First-principles data

formula; symmetry; system; experiment; method; remark; volume per atom [A^3/atom]
Sn4Cu2Pd; R-3m; -; -; BEEF-vdW; -; 21.8
AgYSr2Se4; P2/m; -; -; optB88-vdW; -; 27.5
SnPbSSe; R3m; pressure: 1.5 GPa; -; SevenNet-0 (machine-learned potential); -; 26.7
VZn2Ga; C2/m; -; -; GGA-PBEsol; -; 13.5
HgRbCsGeSe4; I222; -; -; HSE; -; 32.4
A15 IrTi3; Pm-3n; (001) plane strained biaxially by +3.6%; unstrained IrTi3 (Pm-3n): volume 15.64 Å³/atom (diffraction); MS-PBEl; -; 16.0
iodine monobromide; Cmcm; -; -; optB86b-vdW; doubtful: it relaxed to a cell whose proportions differ from the given one's by over 8%; 36.1
HgIn4Sb4S; R3m; -; -; GGA-PBEsol; -; 32.9
MoHfSe4; C2/m; -; -; rVV10; -; 23.3
cadmium oxide; Fm-3m; -; volume 12.95 Å³/atom (diffraction); HSE; -; 13.0
Ga2AlCd3Sb3Te3; Cm; -; -; PET-MAD-S 1.6 (machine-learned potential); -; 32.0
AsNO; Cc; -; -; GGA-PBEsol; -; 15.0
InSbO4; Cmcm; -; -; HSE; -; 14.7
SnSb3; Pmm2; -; -; BEEF-vdW; -; 32.5
Zn2CaSi; R-3m; -; -; HSE12s; -; 20.9
Mo4Ta; I4/m; (001) plane strained biaxially by +2.4%; -; r²SCAN+SOC; -; 16.6
ordered Mo0.5W1.5Ta; P4/mmm; -; -; r²SCAN+SOC; -; 16.4
Y3RuAu2; P4/mmm; -; -; GGA-PBEsol; -; 21.2
YNaSeTe; R3m; -; -; r²SCAN; -; 28.5
Cu3Ru; Cmmm; -; -; optB86b-vdW; -; 12.3
Ti3Zr3Si2P; P-62m; -; -; r²SCAN+SOC; -; 17.2
Cs2Na2Cd2Te3Se; C2; -; -; GGA-PBEsol; -; 33.8
ordered Mg0.5Hg0.5S; P3m1; -; -; PET-OMAD-S (machine-learned potential); -; 23.9
Ga7PAs6; R3m; -; -; r²SCAN+D4; -; 22.1